Simulation summary

Within MACE-MPA-0 (machine-learned potential), Ga₄AlSb₂As₃ (space group Cm) is found to have a bulk modulus of 55 GPa.

beta1-NiZn was studied in DFT (LDA) (remark: doubtful: it includes the strain energy of another functional's geometry), where its enthalpy of formation equals -0.32 eV atom⁻¹.

Within r2SCAN+D3(BJ), a Sn-for-Bi substitution (3-fold site) in β-BiI (substitution level 1/12) is found to have a substitution energy E_sub of 0.84 eV.

C substituting for N in w-BN (space group P63mc) (1 in 18) was studied in DFT-PBEsol (remark: doubtful: it includes the strain energy of another functional's geometry), where its substitution energy E_sub equals 5.19 eV.

Within DFT-r2SCAN, the (110) surface of calcium titanium manganese oxide Ca₂Ti₂MnO₈ (space group C2/m) (15.6 Å slab) is found to have a maximum site-projected spin moment of 2.503 μB.

Within PBE+D3(BJ), the (11-20) surface of PbSb2O6-type CaSb₂O₆ (space group P-31m) (8.0 Å slab) is found to have an electron affinity χ of 5.11 eV.

Within WC, the (11-20) surface of hexagonal ZnTe (space group P6₃mc) (8.7 Å slab) is found to have an ionisation energy of 5.42 eV. Measurements on ZnTe (phase not stated) find an ionisation energy of 5.76 eV (photothreshold).

Within PET-OMAD-S (machine-learned potential), an isolated sheet of W₂MoTe₂SSe₃ is found to have an enthalpy of mixing from the two-dimensional end members W₂MoS₃Se₃ and W₂MoTe₃Se₃ of the same structure type of -2.121 meV atom⁻¹.

The (110) surface of orthorhombic tridymite (SiO2) (space group C2221) (13.2 Å film) was studied in DFT-PBE, where its surface energy γ equals 1.76 J/m2. In experiments on SiO2 (amorphous), the mean surface energy is 0.26 J/m² (296 K, total surface energy (enthalpy), heat of solution).

Within DFT (LDA), Ga₄Se₃S (space group Cm) is found to have an average volume per atom of 22.9 Å^3/atom.

Within DFT (LDA), a neutral Mn antisite on the Zn site in zinc manganese selenide ZnMn₂Se₄ (space group I4₁/amd) (28-site supercell, all Δμ = 0 relative to the elemental phases) (remark: doubtful: it includes the strain energy of another functional's geometry) is found to have an energy of formation of 1.07 eV.

A B-for-Si substitution in Ge₇Si (space group R3) (substitution level 1/4) was studied in PET-MAD-S 1.6 (machine-learned potential), where its substitution energy E_sub equals 0.89 eV.

PbGeSi₄ (space group P3m1) was studied in optB88-vdW, where its electronic density of states near the Fermi level (within about 0.2 eV) equals 0.114 states/eV per atom.

Within PW91, Ga2AlAs2N (space group Pm) is found to have an electronic density of states near the Fermi level (within about 0.4 eV) of 0.100 states/eV per atom.

Within DFT-r2SCAN, Al₂SnSiO₇ (space group Cm) is found to have an average volume per atom of 11.1 Å^3/atom.

The (110) surface of PtCuAl4 (space group Cmme) (8.9 Å film) was studied in DFT-r2SCAN, where its electronic density of states near the Fermi level (within about 0.2 eV) equals 0.385 states/eV per atom.

Within DFT-PBEsol, a W-for-Ta substitution in tantalum niobium carbide TaNbC₂ (space group R-3m) (substitution level 1/8) is found to have a substitution energy E_sub of 1.65 eV.

FeCo (space group Pm-3m) was studied in DFT-PBEsol, where its magnetization M equals 2.22 μ_B/atom. In the lab, it shows a saturation moment per atom of 2.35 μB (CuZn type, 0 K, ordered state).

Within DFT-PBEsol, a neutral C vacancy defect in SnSi₃C₄ (space group P-43m) (32-atom host supercell) (remark: doubtful: the moment doesn't fit the electron count, so bands are partly filled on this k-mesh) is found to have a calculated maximum bandgap in the neighbourhood of the Fermi energy of 1.049 eV and a calculated E_LUMO − E_HOMO of 0.000 eV.

Within rVV10, Ge2SSe (space group P21/m) is found to have an orientationally averaged effective hole mass (harmonic average) of 0.607 m_e.

A sheet of Hf2TiS6 (space group C2/m) (2 layers) was studied in DFT (LDA), where its ionisation energy equals 6.27 eV.

Within DFT-PBE, the (11-20) surface of gallium aluminum phosphide GaAlP₂ (space group R3m) (5.8 Å slab) is found to have an ionisation energy of 5.56 eV.

the cadmium zinc oxide CdZnO₂ (space group R3m) was studied in PBE+D3, where its average volume per atom equals 14.2 Å^3/atom.

Within SevenNet-0 (machine-learned potential), the hafnium zirconium nitride HfZrN₂ (space group P4/mmm) is found to have a bulk modulus of 270 GPa.

A N-for-O substitution (next to 2 Ta and 1 W) in tantalum tungsten oxide TaWO₄ (space group Cmmm) (substitution level 1/16) was studied in DFT-PBEsol, where its electronic density of states near the Fermi level (within about 0.4 eV) equals 0.439 states/eV per atom.

Within PBE+D3, the gallium phosphide GaP is found to have a G_VRH of 50.29 GPa, an E_Hill of 124.2 GPa, an elastic tensor component C11 of 125.1 GPa, an elastic tensor component C12 of 54.73 GPa, an elastic tensor component C44 of 63.91 GPa and a VRH Poisson's ratio of 0.235. Measurements on it find a shear modulus of 56.5 GPa, a Young's modulus of 140 GPa, a C11 of 143.6 GPa (single crystal, Brillouin scattering), a C12 of 62.03 GPa (zinc blende, 300 K), a C44 of 70.33 GPa (single crystal, 300 K) and a Poisson's ratio of 0.31 (single crystal).

TiGeSi (space group C2/c) was studied in DFT-PBEsol, where its a-axis lattice constant equals 4.878 Å, its b-axis lattice constant equals 8.362 Å, its lattice constant c equals 4.950 Å, its ρ equals 5.615 g/cm3, its nearest-neighbor distance averaged over all atoms equals 2.563 Å and its lattice angle β of the conventional cell equals 119.5 degrees.

Within BLYP, the scandium aluminum nitride ScAlN₂ (space group R3m) is found to have a calculated band gap of 3.16 eV.

The (10-10) surface of 2H-SiC (space group P63mc) (13.4 Å film, hydrogen-capped) was studied in PBE+D3 (remark: doubtful: it includes the strain energy of another functional's geometry), where its surface energy γ relative to the bulk crystal and gas-phase H₂ equals 0.109 J/m2.

W₂MoGe₂Si₄ (space group C2/m) was studied in PET-OMat-S (machine-learned potential), where its lowest q = 0 optical phonon frequency ν_opt (minus sign if imaginary) equals 149.9 cm⁻¹.

Within PBE+D3(BJ), VSn2S6 (space group C2/m) is found to have a mean interlayer distance of 5.542 Å.

Within PET-MAD-S 1.6 (machine-learned potential), FeSi-type OsSi (space group P213) is found to have an average volume per atom of 13.4 Å^3/atom. Experimentally, OsSi (P213) has a volume of 13.22 Å³/atom (diffraction).